Simulation summary

At the r²SCAN level, SrMnSn (P4/nmm) (at 2 GPa) shows a magnetic moment of 0.00 μB/atom.

At the MACE-MPA-0 (machine-learned potential) level, Ta4W5 (#139) shows a bulk modulus of 312 GPa.

According to PBEsol+SOC, Ca2Zn7Al (#115) (on the lattice of Sr2Zn7Al) has a density of states within about 0.2 eV of the Fermi level of 0.460 states/eV per atom.

At the r²SCAN level, SnGe4SiN8 (Pm) shows a shortest distance from Sn to its first shell of neighbours of 1.948 Å and a longest distance from Sn to its first shell of neighbours of 2.012 Å.

At the PBEsol level, filled β-cristobalite-type CsTaN2 shows an electron effective mass of 0.37 m_e.

According to PBEsol, CaAg (#221) has a density of states within about 0.2 eV of the Fermi level of 0.747 states/eV per atom, a mean Fermi velocity of 6.299 10⁵ m/s, a shear modulus (Hill average) of 19.23 GPa, a Young's modulus (Hill average) of 50.11 GPa, an elastic constant C11 of 61.24 GPa and an elastic constant C12 of 32.90 GPa.

At the rev-vdW-DF2 level, ruthenium tetroxide (#15) shows a volume of 15.3 Å³/atom.

According to optB88-vdW, Ti5Co (#123) has a density of states within about 0.2 eV of the Fermi level of 1.217 states/eV per atom, a spin polarisation near the Fermi level of -2.30 % and a largest spin moment on one atom of 0.315 μB.

According to PBEsol, D03 Fe3Ge (+1.5% uniaxial strain along [111], other dimensions held) has a density of states within about 0.2 eV of the Fermi level of 0.773 states/eV per atom, a mean Fermi velocity of 2.754 10⁵ m/s, a spin polarisation near the Fermi level of -22.36 %, a largest spin moment on one atom of 2.537 μB, a magnetocrystalline anisotropy (positive for an easy axis) of 0.001 meV/atom and a magnetocrystalline anisotropy per volume (positive for an easy axis) of 0.008 MJ/m³. In the lab, unstrained Fe3Ge (Pm-3m) shows an ordered moment of 2.2 μB (for Fe, by magnetisation measurements).

According to SCAN, yttrium orthovanadate (#141) (-2% biaxial strain in the (100) plane) has an electron effective mass of 1.13 m_e.

According to PBEsol, MgY2Ni9 (R3m) (+0.75% biaxial strain in the (10-10) plane) has a volume of 13.5 Å³/atom.

At the PBEsol level, α-sodium cobalt oxide (-0.5% uniaxial strain along [1-100]) (remark: doubtful) shows a static dielectric constant of 11.0.

According to LDA, HfSnMnN (#63) (remark: doubtful: it includes the strain energy of another functional's geometry) has a formation energy of -0.23 eV/atom.

At the MS2 level, MnAu2Sn (#225) (-1.5% uniaxial strain along [111]) shows a magnetic moment of 1.07 μB/atom.

At the r²SCAN+D3(BJ) level, CI3F3Si (#12) (at 4.5 GPa) (remark: doubtful) shows an electron effective mass of 0.84 m_e.

According to rMGGAC, Na2HgSnCl6 (#146) has an electron effective mass of 0.76 m_e.

At the PET-OMAD-S (machine-learned potential) level, MgScAlTe4 (I-4) shows a formation energy of -0.67 eV/atom.

According to MACE-MPA-0 (machine-learned potential), Hf5TaAlC3 (#156) (remark: without LO-TO splitting) has a highest zone-center phonon of 562 cm-1.

According to MS-B86bl, rock-salt silicon carbide (#225) has a computed band gap of 0.00 eV. In the lab, SiC (α (hexagonal), P63mc) shows a band gap of 2.9 eV.

At the PBEsol+DMFT level, Ni3In2Bi (#191) (P6/mmm order with 67% unlike pairs) shows a largest lasting moment of a d shell in the paramagnet of 0.063 μB, a largest instantaneous moment of a d shell of 0.965 μB and a mass enhancement of the quasiparticles of 1.285.

According to MS-PBEl, EuAg2GeSi (#107) has a density of states within about 0.2 eV of the Fermi level of 1.200 states/eV per atom, a spin polarisation near the Fermi level of 77.41 % and a largest spin moment on one atom of 6.501 μB.

At the OFR2 level, PSe2 (#166) (remark: doubtful: it includes the strain energy of another functional's geometry) shows a formation energy of 0.01 eV/atom.

At the optB88-vdW level, SrTl2Se2O8 (#166) (remark: doubtful: it includes the strain energy of another functional's geometry) shows a formation energy of -1.37 eV/atom.

According to r²SCAN, AgCu4CoSn2 (#25) (-2% biaxial strain in the (010) plane) has a magnetic moment of 0.23 μB/atom.

According to r²SCAN, CuCo5Ge3 (P63/mcm) has a magnetic moment of 0.46 μB/atom.

According to r²SCAN, CsCuGeF6 (#149) has a computed band gap of 1.06 eV.

At the PBEsol level, ZrHf2GeO8 (#8) shows a formation energy of -3.10 eV/atom.

According to HSE06, CuCd2ScTe4 (Fmm2) has a lattice constant a of 9.092 Å, a lattice constant b of 9.094 Å, a lattice constant c of 12.77 Å, a density of 5.309 g/cm³ and a mean distance to the nearest neighbour of 2.706 Å.

According to PET-MAD-S 1.6 (machine-learned potential), Y2CS (#166) has a formation energy of -1.59 eV/atom.

According to r²SCAN, ordered CoGa0.8Al0.2 (#123) (-1.5% uniaxial strain along [110]) has a mean transverse strain of 0.449 %.

At the HSE06 level, WIrCu4 (#216) shows a volume of 12.3 Å³/atom.

According to rVV10, C4H16Cl6N2Pt (#71) (at 2 GPa) has an electron effective mass of 1.10 m_e.